{"compound": "magnesium iodate (Mg(IO3)2)", "space_group": "P3, No. 143", "method": "r²SCAN+rVV10", "net moment [μB/atom]": 0.00}
{"compound": "AcTe", "space_group": "P63/mmc, No. 194", "method": "r²SCAN", "width of the hyperbolic range of photon energy [eV]": 0.00, "chroma C*": 50, "lightness L*": 62, "redness a*": 14, "yellowness b*": 48, "least plasma energy over polarisations [eV]": 1.72}
{"compound": "breyite (CaSiO3)", "space_group": "P-1", "measured": "density = 2.92 g/cm³ (β (wollastonite))", "method": "r²SCAN", "density [g/cm³]": 3.08, "energy above competing phases [meV/atom]": 14, "cohesive energy [eV/atom]": 6.32}
{"compound": "potassium metaphosphate (KPO3)", "space_group": "P21/c, No. 14", "method": "r²SCAN", "electronic permittivity by r2SCAN": 2.29}
{"compound": "scheelite-type yttrium arsenate", "method": "a calculation of effective masses (r²SCAN on HSE06's structure, without spin-orbit coupling)", "distance from the holes' edge to the other spin's [eV]": 0.00}
{"compound": "Ag2ZnCl4", "space_group": "I-42m, No. 121", "method": "r²SCAN+rVV10", "remark": "without LO-TO splitting", "top optical phonon [cm-1]": 292}
{"compound": "Cu2BeSiSe4", "space_group": "I-42m", "method": "HSE", "calculated band gap [eV]": 1.71}
{"compound": "LiSi(HF2)F4", "space_group": "C2/c", "system": "gap: G0W0", "method": "the Bethe-Salpeter equation (on r²SCAN's bands)", "binding energy of the lowest singlet exciton by the Bethe-Salpeter equation [eV]": 2.212, "height of the first bright exciton above the lowest singlet [meV]": 609, "separation of the lowest singlet from the first that isn't dark [meV]": 609, "total oscillator strength of the first bright exciton [per nm³]": 0.48, "best-polarised oscillator strength of the first bright exciton [per nm³]": 1.5, "height of the lowest singlet exciton above the lowest triplet [meV]": 184.8}
{"compound": "Ba2Au2Al6Si3", "space_group": "I4mm", "method": "PBEsol, Reuss's bound at 300 K", "Reuss bulk modulus at 300 K by PBEsol [GPa]": 73.3}
{"compound": "CsWO2(AsO4)", "space_group": "Fddd, No. 70", "method": "PBE0", "calculated least direct gap [eV]": 5.61, "density [g/cm³]": 5.32}
{"compound": "BaCd5Zn2", "space_group": "Immm", "method": "r²SCAN", "volume [Å³/atom]": 23.8}
{"compound": "ZnAlAsTe", "space_group": "R3m, No. 160", "method": "GW (G0W0@r²SCAN)", "calculated band gap [eV]": 2.22}
{"compound": "NaLi2TaO4", "space_group": "C2/m, No. 12", "method": "at 0 K, the Pockels tensor", "largest clamped Pockels coefficient r [pm/V]": 0.00, "largest clamped n³r over the permittivity along the field [pm/V]": 0.00, "clamped n³r in the best direction [pm/V]": 0.0}
{"compound": "Rb4Ga4SiBr12", "space_group": "R3, No. 146", "method": "r²SCAN+rVV10", "energy of formation [eV/atom]": -1.26}
{"compound": "MgBe2F6", "space_group": "C2, No. 5", "method": "HSE", "calculated least direct gap [eV]": 9.87}
{"compound": "potassium oxide (K2O)", "space_group": "Fm-3m, No. 225", "method": "the Bethe-Salpeter equation (on r²SCAN's bands)", "binding energy of the lowest singlet exciton by the Bethe-Salpeter equation [eV]": 0.804}
{"compound": "NiZn", "space_group": "Cmmm", "measured": "NiZn (Pm-3m): volume = 12.30 Å³/atom (diffraction)", "method": "a learned potential, on a structure that the potential relaxed and DFT didn't", "volume by a learned potential, on a structure that it relaxed and DFT didn't [Å³ per atom]": 11.82, "formation energy by a learned potential, on a structure that it relaxed and DFT didn't [eV per atom]": -0.254, "energy above rivals by a learned potential, on a structure that it relaxed and DFT didn't [meV per atom]": 36}
{"compound": "ThAl2", "space_group": "P63/mmc, No. 194", "system": "wavelength: 200, thickness: 10", "method": "r²SCAN, from the optical spectrum", "plasma energy of the free electrons [eV]": 3.18}
{"compound": "MgB2S4", "space_group": "I-4", "method": "r²SCAN", "net moment [μB/atom]": 0.00}
{"compound": "CsCu2Cl3", "space_group": "Cmcm, No. 63", "method": "r²SCAN+rVV10", "mean electron mass [m_e]": 0.42}
{"compound": "Na2CaTeBr2", "space_group": "I4/mmm", "method": "r²SCAN+rVV10", "calculated band gap [eV]": 2.68}
{"compound": "perovskite calcium hafnium sulfide", "method": "r²SCAN+rVV10", "density-of-states mass of the electrons [mₑ]": 0.62, "electron mass in the lightest direction [mₑ]": 0.28, "electron mass in the heaviest direction [mₑ]": 1.25, "electrons' distance to the next band at their edge [eV]": 0.33, "density-of-states mass of the holes [mₑ]": 0.89, "hole mass in the lightest direction [mₑ]": 0.42}
{"compound": "Cs2AuCdSb", "space_group": "P63/mmc", "method": "r²SCAN", "calculated band gap [eV]": 0.44}
{"compound": "Ba2TiSnO6", "space_group": "Fm-3m, No. 225", "method": "G0W0@r²SCAN, before the exciton", "calculated band gap by G0W0, before the exciton [eV]": 4.90}
{"compound": "NaB2AsO6", "space_group": "R-3, No. 148", "system": "gap: HSE06, wavelength: 589, thickness: 500", "method": "r²SCAN with independent particles and HSE06's gap", "spread of the onset of absorption between polarisations [eV]": 0.62, "absorption coefficient at 589 nm [per μm]": 0.00, "electronic permittivity by independent particles": 2.92, "Abbe number": 59.2}
{"compound": "LiTl2IrCl6", "space_group": "P-3m1", "method": "HSE", "calculated band gap [eV]": 3.24}
{"compound": "barium zincate (BaZnO2)", "space_group": "P3121, No. 152", "method": "r²SCAN+rVV10", "static permittivity": 13.1}
{"compound": "Cs2Pb2O3", "space_group": "I213, No. 199", "system": "window: 120 400", "method": "r²SCAN", "strongest Raman line between 120 and 400 cm⁻¹ [cm⁻¹]": 127, "scattering efficiency of the strongest Raman line between 120 and 400 cm⁻¹ [10⁻⁹ per cm and steradian]": 552.2, "scattering efficiency of all the Raman lines between 120 and 400 cm⁻¹, longitudinal ones aside [10⁻⁹ per cm and steradian]": 1142.9, "share of the strongest Raman line between 120 and 400 cm⁻¹ in the spectrum's area [%]": 44, "highest vibration at Γ, without the longitudinal shift [cm⁻¹]": 588}
{"compound": "CoNiSi4", "space_group": "P4/mmm, No. 123", "method": "isotropic Eliashberg theory in PBEsol", "superconducting temperature by isotropic Eliashberg theory [K]": 0.0}
{"compound": "SrPbSiS4", "space_group": "Pnma, No. 62", "method": "r²SCAN", "energy of formation [eV/atom]": -1.24}
{"compound": "Na2ZnGe5", "space_group": "I-42d", "method": "r²SCAN", "volume [Å³/atom]": 20.7}
{"compound": "RbTlI4", "space_group": "I4mm, No. 107", "method": "r²SCAN", "energy of formation [eV/atom]": -0.84}